Simulation summary

Task: estimate the HSE06@PBE result for GeSi5N8 (Pm) (-1% uniaxial strain along [100]).
Answer: computed direct band gap 5.626 eV

As measured, Al2O3 (Pna21) has a volume of 8.97 Å³/atom (diffraction).
Q: What does PET-MAD-S 1.6 (machine-learned potential) give for κ-Al2O3?
A: The volume per atom is 9 Å³ per atom.

In the lab, unstrained Rb2PtCl6 (Fm-3m) shows a refractive index of 1.817 (powder, at 589 nm, grain immersion in white light).
Q: What does GGA-PBEsol give for vacancy-ordered double perovskite Rb2PtCl6 (Fm-3m) (on the lattice of Cs2PtCl6)?
A: The lowest q = 0 optical phonon frequency ν_opt (minus sign if imaginary) is 29.74 cm⁻¹, the mean high-frequency relative permittivity is 3.052, the directionally averaged long-wavelength refractive index is 1.747 and the refractive index difference ne − no is 0.000.

Q: What does GGA-PBE give for ordered Cd0.5Zn0.5Te (No. 115) (remark: doubtful)?
A: The static dielectric constant is 13.

Task: estimate the MACE-MPA-0 (machine-learned potential) result for ZrTiV4Si12 (No. 3).
Answer: ΔEf -0.5 eV atom⁻¹

Measurements on CdS (F-43m) find a = 5.82 Å (zincblende, 300 K) and a density of 4.82 g/cm³ (cubic).
Q: What does GGA-PBE give for zincblende CdS (No. 216)?
A: The unit-cell edge length a is 5.927 Å, the mass density is 4.610 g/cm3, the mean nearest-neighbour (NN) spacing is 2.566 Å, the minimum distance from S to its nearest neighbors is 2.566 Å and the maximum first-shell bond length around sulfur is 2.566 Å.

Q: What does PET-OMat-S (machine-learned potential) give for TiNb3C2N2 (R3m)?
A: The ΔEf is -0.9 eV atom⁻¹.

Experiment gives NaI (Fm-3m) a band gap of 5.9 eV (at an uncertain temperature).
Task: estimate the HSE06@PBE result for NaI (Fm-3m).
Answer: computed energy band gap 4.6 eV

Q: What does PET-OMAD-S (machine-learned potential) give for Ru2Ir2Cu3Al7 (No. 99) (remark: without LO-TO splitting)?
A: The highest-frequency Γ mode without LO–TO splitting is 410 cm⁻¹.

Q: What does PBE+D3(BJ) give for La3Sn (No. 221)?
A: The bulk modulus is 47 GPa.

Q: What does GGA-PBE give for CrZrF6 (Fm-3m)?
A: The net magnetic moment μ is 0.5 Bohr magnetons per atom.

Task: estimate the vdW-DF result for MgI2 (No. 166) ((0001)-plane biaxial strain: -2.4%).
Answer: strain-induced change in total energy 7.986 meV/atom and ⟨σ∥⟩ (tension positive) -1.512 GPa

Q: What does PBEsol+D3 give for CdHgSTe (No. 156) (uniaxial strain ε = -0.5% along [0001])?
A: The lowest q = 0 optical phonon frequency ν_opt (minus sign if imaginary) is 12.55 cm⁻¹.

Task: estimate the GGA-PBE result for zinc-blende GaSb (F-43m) (+1% biaxial strain in the (001) plane).
Answer: lowest q = 0 optical phonon frequency ν_opt (minus sign if imaginary) 209.7 cm⁻¹

Task: estimate the PET-OMat-S (machine-learned potential) result for Li2TaPO6 (P4/m).
Answer: stiffness matrix element C44 102.8 GPa

Q: What does GGA-PBE give for Li3NbTe3S (No. 160)?
A: The lowest q = 0 optical phonon frequency ν_opt (minus sign if imaginary) is 33.45 cm⁻¹.

Q: What does r2SCAN+rVV10 give for ordered W0.25Mo0.75Se2 (No. 25) ((010)-plane biaxial strain: -1.5%)?
A: The volume per atom is 20 Å³ per atom.

In experiments on AlSb (F-43m), the volume is 28.86 Å³/atom (diffraction).
Q: What does DFT-LDA give for AlSb?
A: The volume per atom is 28 Å³ per atom.

Q: What does GGA-PBE give for BaPI (No. 9) (remark: doubtful: the gap is so narrow that the bands may be inverted)?
A: The conduction-band effective mass is 0.18 m_0.

When PbS (Fm-3m) is measured, the volume is 26.06 Å³/atom (250 K, diffraction).
Task: estimate the r²SCAN result for galena (PbS) (No. 225).
Answer: volume per atom 27 Å³ per atom

Q: What does rev-vdW-DF2 give for B2NP (No. 160) (uniaxial strain ε = +2.4% along [0001])?
A: The volume per atom is 9 Å³ per atom.

Q: What does GGA-PBE give for InGaO3 (No. 167) (keeping the InAlO3 lattice)?
A: The mean nearest-neighbour (NN) spacing is 1.965 Å and the average distance from the Ga site to its 6 nearest neighbors is 1.946 Å.

Task: estimate the MACE-MPA-0 (machine-learned potential) result for ordered ZnSe0.5S0.5 (No. 186) (P3m1 ordering, 50% unlike pairs).
Answer: volume per atom 22 Å³ per atom

Q: What does rVV10 give for Ge2Au2Te5 (No. 164) (keeping the Ge2Sc2Te5 lattice)?
A: The average DOS within approximately ±0.2 eV of the Fermi level is 0.622 states/eV per atom.

Task: estimate the PET-MAD-S 1.6 (machine-learned potential) result for Nb2ZrN3 (P2/m).
Answer: ΔEf -1.4 eV atom⁻¹

Q: What does GGA-PBEsol give for a two-dimensional crystal of TaNbO2Se2?
A: The ΔEf is -1.6 eV atom⁻¹.

Q: What does TPSS give for cubic SnHfO3?
A: The computed energy band gap is 1.8 eV.

Q: What does r²SCAN give for MgTiO3 (No. 12) ((001)-plane biaxial strain: +3%)?
A: The conduction-band effective mass is 4.57 m_0.

Q: What does GGA-PBEsol give for Cs4Sb3Cl3 (Cm)?
A: The ΔEf is -1.0 eV atom⁻¹.

As measured, W (Im-3m) has a volume of 15.85 Å³/atom (diffraction).
Q: What does GGA-PBE give for W?
A: The volume per atom is 16 Å³ per atom.

As measured, unstrained AgCrS2 (R3m) has a volume of 17.93 Å³/atom (4 K, diffraction).
Task: estimate the GGA-PBEsol result for AgCrS2 (No. 12) ((001)-plane biaxial strain: +1.2%).
Answer: volume per atom 18 Å³ per atom

Task: estimate the BLYP result for In7AlAs6Sb2 (No. 6).
Answer: ΔEf -0.3 eV atom⁻¹